Calculations on CrVO4-type PVO4 in Cmcm (-2.25% biaxial strain in the (001) plane) with PBEsol yield a net moment of 0.33 μB per atom. With PBE, we obtain for GeSn2SiO8 in C2/m a density of 6.043 g/cm³, a mean distance to the nearest neighbour of 1.879 Å, a lattice constant a of 9.169 Å, a lattice constant b of 6.068 Å, a lattice constant c of 4.605 Å and a β of the conventional cell of 91.19 °. With MACE-MPA-0 (machine-learned potential), we obtain for RuNi2Cu in Cmmm (remark: without LO-TO splitting) a top optical phonon of 242 cm⁻¹. With PBE, we obtain for Si2CN4 in Aea2 (-2% biaxial strain in the (001) plane) a lattice constant a of 5.417 Å, a lattice constant b of 13.73 Å, a lattice constant c of 4.916 Å, a density of 2.257 g/cm³, a mean distance to the nearest neighbour of 1.491 Å and a shortest distance from Si to its first shell of neighbours of 1.682 Å. Experiment gives Si2CN4 (Aea2) a = 5.44, b = 13.58, c = 4.81 Å (powder, diffraction, on the paper's own axes). Calculations on SiSe2 (silicon diselenide) in Ibam with r2SCAN+D3(BJ) yield a volume of 27.7 Å³ per atom. In experiments on it, the volume is 28.25 Å³/atom (diffraction). Calculations on AlN in F-43m with PBEsol yield a bulk modulus of 199 GPa. When AlN (wurtzite, P63mc) is measured, the bulk modulus is 220 GPa. With PBE, we obtain for Ta2TiC3 in P-3m1 (remark: doubtful) a density of states at the Fermi level of 0.335 states/eV per atom. With EAM (force field), we obtain for Fe2Pd3Ag3 in P4mm (remark: without LO-TO splitting) a top optical phonon of 216 cm⁻¹. With RPBE, we obtain for Co3InN in Pm-3m a net moment of 0.60 μB per atom. With PBE+D3(BJ), we obtain for AsF5 (arsenic pentafluoride) in I4/m (-0.8% biaxial strain in the (001) plane) an energy relative to the unstrained cell of 0.705 meV/atom and a mean in-plane stress, positive in tension of -0.180 GPa. Calculations on MgCo3O4 in P2/m (-2.4% uniaxial strain along [010]) with PET-OMat-S (machine-learned potential) (remark: doubtful) yield a volume of 9.7 Å³ per atom. With PET-MAD-S 1.6+D3(BJ) (machine-learned potential), we obtain for Sn3S4Se2 in P3m1 (remark: without LO-TO splitting) a top optical phonon of 355 cm⁻¹. With PBEsol, we obtain for Sr2FeO3Cl in P4/nmm (+3% uniaxial strain along [110], other dimensions held) a largest spin moment on one atom of 3.518 μB, an energy relative to the unstrained cell of 7.069 meV/atom and a uniaxial stress, positive in tension of 5.141 GPa. In experiments on Sr2FeO3Cl (P4/nmm), the ordered moment is 3.93 μB (for Fe, at 4 K, by neutron diffraction, on a powder). With LDA, we obtain for BaTiV2O8 in I-4m2 a mean electron mass of 1.09 electron masses. With PBEsol, we obtain for ordered In0.5Ga0.25Al0.25P in I-4 (+1% biaxial strain in the (100) plane) a mean electron mass of 0.11 electron masses. Calculations on CeLaZn4 in Imm2 (+0.75% biaxial strain in the (001) plane) with PBEsol (remark: doubtful) yield a density of states within about 0.2 eV of the Fermi level of 1.540 states/eV per atom and a spin polarisation near the Fermi level of 33.34 %. Calculations on V3Nb2C5 in I4/mmm with PET-MAD-S 1.6 (machine-learned potential) yield an energy of formation of -0.57 eV per atom. Calculations on GaBPSb in P3m1 (+0.8% biaxial strain in the (10-10) plane) with PET-MAD-S 1.6 (machine-learned potential) yield a lowest optical phonon at the zone centre (negative if imaginary) of 85.53 cm⁻¹. With PBE, we obtain for a 2D form of TiVO4 a work function of 6.26 eV. Calculations on a 2D form of MoTe2 (molybdenum ditelluride) (+1% uniaxial strain in its plane, at right angles to a shortest lattice vector) with PBE yield a lattice constant a of 3.468 Å, a lattice constant b of 6.424 Å, a mean distance to the nearest neighbour of 2.755 Å, a height between the outermost atoms of 4.151 Å, a shortest distance from Mo to its first shell of neighbours of 2.714 Å and a longest distance from Mo to its first shell of neighbours of 2.902 Å. Calculations on NiAl2 in Immm (-0.8% biaxial strain in the (001) plane) with PBE (remark: without LO-TO splitting) yield a top optical phonon of 439 cm⁻¹. With LDA, we obtain for TiWO5 in Amm2 (+1.5% biaxial strain in the (010) plane) an energy relative to the unstrained cell of 8.085 meV/atom and a mean in-plane stress, positive in tension of 6.983 GPa. Calculations on ZrTiPd2Si4 in Pm (+2% biaxial strain in the (100) plane) with LDA yield a density of states within about 0.2 eV of the Fermi level of 0.318 states/eV per atom. With PBEsol, we obtain for RuNi2Ga in Fm-3m (at 4 GPa) a density of states within about 0.2 eV of the Fermi level of 1.446 states/eV per atom, a mean Fermi velocity of 1.524 10⁵ m/s, a spin polarisation near the Fermi level of -43.50 % and a largest spin moment on one atom of 0.637 μB. Calculations on TiCoNiAl in Pmmm with PBE yield a calculated band gap of 0.00 eV. With PBE, we obtain for Pb3Ti2SnO9 in Cm a mean electron mass of 1.33 electron masses. With LDA, we obtain for TaNbO5 in Pm a lattice constant a of 3.817 Å, a lattice constant b of 3.837 Å, a lattice constant c of 6.743 Å, a density of 6.197 g/cm³, a mean distance to the nearest neighbour of 1.914 Å and a β of the conventional cell of 106.2 °. With LAK, we obtain for BiMn2VO7 in Cm (-1% biaxial strain in the (001) plane) a largest spin moment on one atom of 3.742 μB. With PBEsol, we obtain for CdSiN2 in P-6m2 a density of states within about 0.2 eV of the Fermi level of 0.429 states/eV per atom and a mean Fermi velocity of 4.220 10⁵ m/s. Calculations on Li2YTe2F in Cmmm with PBE yield a mean electron mass of 0.32 electron masses. Calculations on ordered K0.5Na0.5Cl in R-3m with HSE06@PBE yield a calculated smallest direct gap of 6.238 eV. With GFN1-xTB (tight binding), we obtain for ordered Si0.125Ge0.875 in P-43m (remark: without LO-TO splitting) a top optical phonon of 306 cm⁻¹.